- ZrVTe4 (C2/m, #12): r2SCAN+rVV10 largest sphere-integrated spin magnetisation 1.75 μB
- LuMn6Sn6 (P6/mmm): DFT (r2SCAN) largest sphere-integrated spin magnetisation 3.61 μB, stabilization energy of the best altermagnetic state over the best competing magnetic state -90 meV per magnetic atom; vs measured: ordered moment = 2.15 μB (for Mn, 2 K, neutron diffraction)